When a neutral missing N atom (VN) (site 1 of 4) in NbW$_{2}$AlN$_{4}$ (space group No. 6) (32-atom supercell, referenced to the pure elements) is calculated with PBEsol, the formation energy E$_{f}$ is 2.18 eV. When a sheet of Pt3TeS4Se (space group R3) (1 layer) is calculated with LDA (remark: doubtful: it includes the strain energy of another functional's geometry), the E$_{f}$ is -0.39 eV/atom. When Cd$_{4}$HgS$_{3}$Se$_{2}$ (space group No. 160) is calculated with PET-MAD-S 1.6 (machine-learned potential), the Hill shear modulus is 14.43 GPa, the VRH-averaged elastic modulus E is 39.74 GPa, the elastic stiffness constant C$_{11}$ is 78.30 GPa, the elastic stiffness constant C$_{12}$ is 44.29 GPa, the elastic stiffness constant C$_{13}$ is 38.52 GPa and the elastic stiffness constant C$_{33}$ is 83.23 GPa. We ran GAM on W replacing Sn (WSn) in IrSn$_{2}$ (space group No. 225) (substituted fraction x = 1/16) (remark: doubtful) and found that its substitutional energy is 1.73 eV. When YbBr2 (space group Pbcn) is calculated with HSE12s, the theoretical E$_{gap}$ is 4.05 eV. When V2PtSi2 (space group P4/mbm) is calculated with PBEsol, the E$_{f}$ is -0.60 eV/atom. We ran PET-OMAD-S (machine-learned potential) on NbW$_{4}$Mo (space group No. 156) and found that its lowest Γ-point phonon frequency excluding acoustic modes (imaginary reported as negative) is 139.2 cm⁻¹. When the (110) facet of Mn$_{2}$IrSi (space group No. 216) (8.1-Å-thick slab) is calculated with LDA (remark: doubtful), the average DOS within approximately ±0.2 eV of the Fermi level is 0.929 states/eV per atom, the spin polarisation near the Fermi level is -1.70 % and the largest atomic spin magnetic moment is 3.276 μB. When Mg replacing In (MgIn) in Bi2Te3-type In$_{2}$Te$_{3}$ (substituted fraction x = 1/14) is calculated with r2SCAN+D3(BJ), the substitutional energy is -0.57 eV. We ran TM on a neutral Si interstitial in La2AgSi (space group P21/m) (32-atom cell) and found that its average DOS within approximately ±0.4 eV of the Fermi level is 0.917 states/eV per atom. We ran LDA on a 2D sheet of WMoS$_{3}$Se (remark: doubtful) and found that its electron affinity is 4.14 eV. We ran PBEsol on La$_{2}$RuNi$_{3}$Si$_{4}$ (space group No. 115) and found that its E$_{f}$ is -0.85 eV/atom. When AuAg$_{5}$Zn$_{6}$ (space group No. 2) is calculated with HSE06 (remark: doubtful: the k-mesh, or the interpolation on it, may be too coarse), the average DOS within approximately ±0.4 eV of the Fermi level is 0.203 states/eV per atom. When the (100) facet of Mg$_{2}$Sn$_{2}$GeO$_{8}$ (space group No. 12) (5.0-Å-thick slab) is calculated with PBEsol, the IP is 7.14 eV. When the (110) facet of Sc$_{2}$RuNi (space group No. 123) (6.7-Å-thick slab) is calculated with PBEsol, the surface energy σ is 1.99 J/m^2. We ran PBEsol on HgIn2PbCl4 (space group C2/m) (remark: doubtful: it relaxed to a cell whose proportions differ from the given one's by over 8%) and found that its theoretical E$_{gap}$ is 0.87 eV. We ran r2SCAN on YbCuAs$_{2}$ (space group No. 129) and found that its unit-cell parameter a is 3.893 angstrom, its c lattice constant is 9.755 angstrom, its D$_{calc}$ is 8.683 g/cm³, its mean distance to the closest neighbouring atom is 2.656 angstrom and its shortest interatomic contact is 2.458 angstrom. Experimentally, it has a = 3.842, c = 9.743 Å (diffraction). We ran PBEsol on the (10-10) facet of Y$_{6}$Ga$_{2}$Al (space group No. 189) (20.2-Å-thick slab) and found that its average DOS within approximately ±0.2 eV of the Fermi level is 1.403 states/eV per atom. When InGa$_{3}$TeSe$_{2}$S (space group No. 6) is calculated with PBEsol+D3(BJ), the theoretical E$_{gap}$ is 0.69 eV. We ran PBEsol on Ga$_{6}$AsN$_{5}$ (space group No. 157) (remark: doubtful) and found that its static dielectric constant κ is 13.2. When the (100) facet of Zn$_{2}$AlNO$_{2}$ (space group No. 36) (14.2-Å-thick slab) is calculated with r2SCAN, the surface energy σ is 0.97 J/m^2. When a neutral missing Pd atom (VPd) (next to 4 Nb and 8 Pd) in NbPd$_{6}$Zn (space group No. 123) (32-atom supercell, referenced to the pure elements) is calculated with r2SCAN, the formation energy E$_{f}$ is 1.87 eV. We ran PET-MAD-S 1.6 (machine-learned potential) on a neutral missing Ti atom (VTi) (next to 6 Ti and 8 W) in TiW (space group No. 59) (titanium-rich, 32 atoms/cell) and found that its formation energy E$_{f}$ is 2.25 eV. We ran PBEsol on the (100) surface of NiZrGeAs (space group P4/nmm) (3.7 Å film) (remark: doubtful) and found that its average DOS within approximately ±0.2 eV of the Fermi level is 0.597 states/eV per atom. When a neutral Cd-on-Ba antisite in Ba2CdH6 (space group I4/mmm) (36-atom cell) is calculated with r2SCAN, the theoretical maximum bandgap in the neighbourhood of the Fermi energy is 1.531 eV and the theoretical HOMO-LUMO energy gap ΔE$_{HL}$ is 1.531 eV. We ran PBEsol on the (100) facet of FePdNi$_{4}$ (space group No. 12) (11.3-Å-thick slab) and found that its mean distance to the closest neighbouring atom is 2.432 angstrom, its z$_{max}$ − z$_{min}$ of the slab's atomic positions is 9.868 angstrom and its shortest interatomic contact is 2.360 angstrom. We ran SOGGA on Rh2Ni3 (space group Immm) and found that its magnetic moment per atom is 0.65 μ_B/atom. When W$_{8}$Ge$_{2}$GaSi$_{13}$ (space group No. 8) (middle one of the dopant pairs) is calculated with r2SCAN+SOC, the average DOS within approximately ±0.4 eV of the Fermi level is 0.191 states/eV per atom. When Te replacing As (TeAs) in Cs$_{2}$In$_{2}$As$_{2}$O (space group No. 12) (substituted fraction x = 1/8) is calculated with r2SCAN+SOC (remark: doubtful: it includes the strain energy of another functional's geometry), the substitutional energy is 0.12 eV. We ran PBEsol on Zn replacing Al (ZnAl) (site 1 of 2) in MnAl$_{3}$ (space group No. 139) (substituted fraction x = 1/27) (remark: doubtful: the average over energy may be far from the value at the Fermi level itself, and can even change the other way) and found that its average DOS within approximately ±0.4 eV of the Fermi level is 0.358 states/eV per atom and its spin polarisation near the Fermi level is 1.70 %. When the (001) facet of Cr$_{2}$TeO$_{6}$ (space group No. 136) (13.7-Å-thick slab) is calculated with r2SCAN+rVV10, the IP is 7.24 eV. When In substituting for Cu in Ca2CuO3 (space group Immm) (1 in 5) is calculated with HISS, the average DOS within approximately ±0.4 eV of the Fermi level is 0.102 states/eV per atom.